Y2CaO4 in Fd-3m by hybrid DFT (HSE06) -> calculated VBM–CBM gap 5.8 eV
AgCs4I3 in Im-3m by DFT (r2SCAN) -> calculated Eg (direct) 2.42 eV
SrAs2O6 in P-31m, (2-1-12) surface by r²SCAN+rVV10 -> surface energy 1.0 J m⁻²
Cs2Hg3Sn2 in I213, (110) surface by DFT (r2SCAN) -> surface energy 0.2 J m⁻²
GaScSb2 in Pmm2 by r²SCAN+rVV10 -> theoretical density 5.52 g/cm3, energy above the lowest-energy combination of other phases 214 meV/atom, energy of cohesion 3.66 eV/atom, N(EF) 0.33 per eV per atom
CoTc3Th2 in C2/m by DFT (r2SCAN) -> volume 19 Å³/atom
RuInO3 in Cmcm by DFT (r2SCAN) -> volume 11 Å³/atom
SnHfSrS5 in P21/m by DFT (r2SCAN) -> theoretical density 4.78 g/cm3, energy above the lowest-energy combination of other phases 29 meV/atom, energy of cohesion 4.74 eV/atom
HfAsSe in Immm by r²SCAN+D4 -> heat of formation -1.2 eV/atom
Cu2Ni3W in C2/m by DFT (r2SCAN) -> heat of formation 0.1 eV/atom
MnNi2Te6 in P-31m by r²SCAN+rVV10 -> volume 24 Å³/atom
Ca3Ge3V2O12 in Ia-3d by DFT (r2SCAN) -> volume 12 Å³/atom
Hf4S5 in Amm2, ISPIN = 1 by r²SCAN+rVV10 -> theoretical density 8.79 g/cm3, energy of cohesion 6.45 eV/atom, N(EF) 0.222 per eV per atom
beta-B2O3 in Cmc21 by r²SCAN+rVV10 -> volume 7 Å³/atom; vs experimental value: B2O3 (P3121): volume = 9.05 Å³/atom (diffraction)
Mg3TiSe5 in P-3m1 by r²SCAN+rVV10 -> heat of formation -1.4 eV/atom
AlMgPO in I-4m2 by r²SCAN+rVV10 -> heat of formation -1.7 eV/atom